At the r2SCAN level, monoclinic LaNbO$_{4}$ shows an incompressibility of 102 GPa. In experiments on it, the bulk modulus is 111 GPa (high-pressure study to 3.3 GPa).
At the phonons at Γ and the response to a field (r2SCAN+rVV10) level, Au3NbTe4 (P-43m) (temperature: 900, bands: hse06, carriers: electrons, doping: 19) shows a static relative permittivity supplied to AMSET of 11.1 and an effective polar phonon energy of 11 meV.
At the r2SCAN level, the (10$\bar{1}$1) surface plane of Mn1 Rh1 Sn1 (P6$_{3}$/mmc) shows a surface energy γ of 1.39 J m-2.
According to r2SCAN, Lu2Sc3O7 (C2/m) has a polarization-dependent reflectance difference (633 nm) of 29 points, an average interband ε$_{2}$ from 800 to 2500 nm of 2.5, a mean absorption cross section per unit volume of a small sphere in water at wavelengths from 700 to 1350 nm of 18.5 μm² per μm³ and a mean absorption cross section per unit volume of a small sphere in water at wavelengths from 400 to 700 nm of 7.1 μm² per μm³.
At the r2SCAN level, ZrNb2C3 (I4/mmm) shows an incompressibility of 282 GPa.
At the r2SCAN level, the (191) surface plane of Cu2 In2 Pd5 (Cmcm) shows a work function Φ of 4.66 eV.
According to linear response in r2SCAN, Y3NS (C2/m) (spin-orbit: if heavy) has a r2SCAN electron-phonon coupling constant λ including any spin-orbit correction of 0.30.
At the r2SCAN+rVV10 level, Al4GeTe (P4/nmm) shows a D$_{calc}$ of 4.24 g/cm³, an energy above the convex hull of competing phases of 227 meV/atom, an atomisation energy per atom of 3.53 eV per atom and a DOS at the Fermi level of 0.29 per eV per atom.
At the r2SCAN level, the (013) surface of Ta10Ga5GeC2 (Amm2) shows a surface energy γ of 2.45 J m-2.
At the HSE06+D3 level, As2 Ge1 Ra1 (I$\bar{4}$2d) shows a computed direct gap E$_{g}$^dir of 0.93 eV, a computed band gap with SOC of 0.55 eV, a D$_{calc}$ of 6.68 g/cm³ and an energy above the convex hull of competing phases of 42 meV/atom.
At the r2SCAN level, P4 Si3 (P2$_{1}$/m) shows a ΔE$_{f}$ of -0.12 eV per atom.
At the r2SCAN+rVV10 level, Cs1 F9 Na1 O2 Y3 (P1) shows a net magnetization of 0.00 Bohr magnetons per atom.
At the HSE06 level, Cd2 Pt1 Zr1 (F$\bar{4}$3m) shows a D$_{calc}$ of 11.27 g/cm³.
At the phonons at Γ and the response to a field (r2SCAN) level, LaP (P63/mmc) (temperature: 900, bands: hse06, carriers: electrons, doping: 19) shows a static relative permittivity supplied to AMSET of 49.9 and an effective polar phonon energy of 34 meV.
At the r2SCAN+U level, Nb1 O5 W1 (P4/n) shows a shear modulus G of 37 GPa and a Young's modulus of 83 GPa.
According to r2SCAN with the coupling to phonons, Al4 Ga3 (R$\bar{3}$m) (spin-orbit: if heavy) has a Sommerfeld coefficient γ (r2SCAN, SOC-corrected where applicable) of 10.00 mJ/(mol K²).
According to HSE06, BaY4Ge3Si2O17 (P21/m) has a ΔE$_{f}$ of -2.92 eV per atom.
At the r2SCAN level, Ga4 Mg1 Se7 (Imm2) shows a D$_{calc}$ of 4.62 g/cm³, an energy above the convex hull of competing phases of 39 meV/atom and an atomisation energy per atom of 3.37 eV per atom.
According to r2SCAN, BaLa2O4 (Pnma) has a D$_{calc}$ of 6.34 g/cm³, an energy above the convex hull of competing phases of -13 meV/atom and an atomisation energy per atom of 6.47 eV per atom.
According to strained cells' stresses (r2SCAN+rVV10), As1 Cd1 (Pbca) (temperature: 900, bands: hse06, carriers: electrons, doping: 19) has an input longitudinal modulus for the AMSET calculation of 98 GPa.
At the r2SCAN with independent particles and HSE06's gap level, LiNbO2 (P63/mmc) shows a spread in the absorption edge across light polarizations of 0.53 eV, an electronic contribution to the relative permittivity at the independent-particle level of 7.79, a maximum theoretical power conversion efficiency (PCE) of a solar absorber layer 500 nm thick of 14.2 % and an optical absorption coefficient α at 589 nm of 0.00 per μm.
At the HSE06 level, rhombohedral PbZrO$_{3}$ (R3c) shows a computed direct gap E$_{g}$^dir of 4.13 eV.
According to r2SCAN, Sr2RhCd (P21/m) has a cell volume per atom of 30.0 Å³ per atom.
At the r2SCAN level, Li1 Mn1 O4 (Cmcm) shows a ΔE$_{f}$ of -1.50 eV per atom.
At the the Bethe-Salpeter equation for an X-ray absorption spectrum (on r2SCAN's bands) level, Ca4 F6 O2 (C2/m) shows a X-ray absorption cross section at the first maximum of the oxygen K edge from the Bethe–Salpeter equation of 5.45 Mb.
At the r2SCAN+U level, Al1 F2 O6 V3 (Cm) shows a shear modulus G of 61 GPa and a Young's modulus of 162 GPa.
At the r2SCAN level, O8 Si1 Zr3 (I$\bar{4}$2m) shows a maximum thickness-mode coupling k_t² for longitudinal bulk acoustic waves of 11.6 %, a maximum longitudinal piezoelectric stress coefficient of 2.62 C/m2, a highest e$_{31}$,f of a substrate-clamped film of 9.99 C/m2, a largest g$_{33}$ over all crystal orientations of 208.5 mV m/N, a maximum energy harvesting figure of merit e$_{31}$,f²/ε of 162.0 GPa and a hydrostatic charge constant (d$_{h}$) of 0.0 pC/N.
According to r2SCAN, the (111) surface plane of Mg2 O4 Pb1 (Pbam) has a surface energy γ of 1.17 J m-2.
At the HSE06 level, Ag2 As1 Cu1 S4 (C2) shows a computed direct gap E$_{g}$^dir of 1.48 eV, a computed band gap with SOC of 1.47 eV, a D$_{calc}$ of 4.72 g/cm³ and an energy above the convex hull of competing phases of 10 meV/atom.
According to HSEsol, Ag1 Au1 Br2 (C2/m) has a net magnetization of 0.00 Bohr magnetons per atom.
At the r2SCAN level, Gd3 O6 Sc1 (Cmc2$_{1}$) shows a D$_{calc}$ of 7.23 g/cm³, an energy above the convex hull of competing phases of 58 meV/atom and an atomisation energy per atom of 7.02 eV per atom.
At the r2SCAN level, Mg3 Y1 Zr4 (P4mm) shows a ΔE$_{f}$ of 0.02 eV per atom.